Computed values

According to PBEsol, Ti6Ru2CoNiCu2 in I4mm, tetragonal has a formation energy of -0.40 eV per atom.

At the PBEsol level, ZrPdAg in I4mm, tetragonal shows a cell volume per atom of 17.5 Å^3/atom.

At the HSE06 level, Pd2AuCu3 in P4/mmm shows a formation energy of -0.20 eV per atom.

At the r2SCAN level, Mg2Cu3S4Te in R3m, rhombohedral (uniaxial ε_[0001] = +3%, ε_⊥ = 0) shows a lowest zone-center optical phonon frequency (negative if imaginary) of 23.46 cm^-1.

Measurements on FeSi (P213) find a bulk modulus of 168.9 GPa (ultrasonic interferometry with synchrotron X-rays). According to PBEsol, ε-FeSi in P213 has a K_0 of 240 GPa.

At the r2SCAN level, NaInS2 in R3m shows a hole eff. mass (directional harmonic avg.) of 0.764 mₑ.

According to r2SCAN, Pt2NiGa in P4/mmm, tetragonal has a cell volume per atom of 13.8 Å^3/atom.

At the SevenNet-0+D3(BJ) (machine-learned potential) level, K2SrSnS4 in I-42m, tetragonal (remark: without LO-TO splitting) shows a highest Γ-point phonon frequency of 316 cm^-1.

At the LDA level, TiNbMo2 in Pm, monoclinic shows a cell volume per atom of 15.6 Å^3/atom.

According to MN15-L, ordered Hf0.75Ti0.25Se1.25Te0.75 in P3m1, trigonal has a computed E_g of 0.00 eV.

According to r2SCAN, CGe6Si in P3m1 has a mass density of 5.024 g/cm3, a mean nearest-neighbor separation of 2.249 Å, an a of 3.804 Å, a cell length c of 12.55 Å and an avg. NN distance at the C site (4 neighbors) of 2.186 Å.

At the PET-OMat-S (machine-learned potential) level, ordered AgIn0.5Al0.5Se2 in I-4, tetragonal shows a formation energy of -0.53 eV per atom.

According to r²SCAN+SOC, SrCuAl3 in Fmm2, orthorhombic has a mean density of states in a window of roughly ±0.4 eV centred on E_F of 0.359 states/eV per atom.

According to GFN1-xTB (tight binding), Al4NP3 in Cm has a transverse elastic wave velocity in the polycrystal of 3.959 km s⁻¹ and a Θ_D (elastic) of 491.0 K.

At the HSE06 level, Mo3SSe3Te2 in P3m1, trigonal (in the unit cell of Zr3SSe3Te2) shows a highest spin magnetic moment among all atomic sites of 2.181 μ_B.

Experiment gives HfO2 (monoclinic, P21/c) a thermal conductivity of 1.14 W/(m K). According to r2SCAN, ferroelectric orthorhombic HfO2 has a lowest zone-center optical phonon frequency (negative if imaginary) of 124.5 cm^-1, a lattice thermal conductivity (κ_xx + κ_yy + κ_zz)/3 at 300 K of 11.47 W/m·K and an average lattice thermal conductivity of the isotopically pure crystal at 300 K of 11.50 W/m·K.

According to PBEsol, Ga2PAs in Pmn21 has a cell volume per atom of 21.3 Å^3/atom.

At the r2SCAN level, Al2B3N5 in R3m, rhombohedral (-1.5% isotropic strain within the (0001) plane) shows a cell volume per atom of 7.5 Å^3/atom.

At the r2SCAN level, PbCd3S4 in I-42m, tetragonal shows a hole eff. mass (directional harmonic avg.) of 1.064 mₑ and a frequency of the highest optical mode at Γ in the computed cell of 281.3 cm^-1.

According to r2SCAN, rhombohedral Sb (+0.5% isotropic strain within the (11-20) plane) has a lattice strain Δd/d_0 of the (11-20) planes of -0.273 %.

According to HSE06, TaAs in Immm, orthorhombic has a computed E_g of 0.00 eV.

At the r2SCAN level, PbPo in F-43m, cubic shows a formation energy of -0.14 eV per atom.

At the OFR2 level, Cu3AsSe4 in I-42m, tetragonal (-0.8% strain applied along the [001] axis) shows a cell volume per atom of 21.0 Å^3/atom.

According to PET-OMAD-S (machine-learned potential), YInSe2 in R-3m has a G_Hill of 22.76 GPa, a Young's modulus (Voigt–Reuss–Hill average) of 57.33 GPa, an elastic tensor component C11 of 69.24 GPa, an elastic tensor component C12 of 20.51 GPa, an elastic tensor component C13 of 27.05 GPa and an elastic tensor component C33 of 70.33 GPa.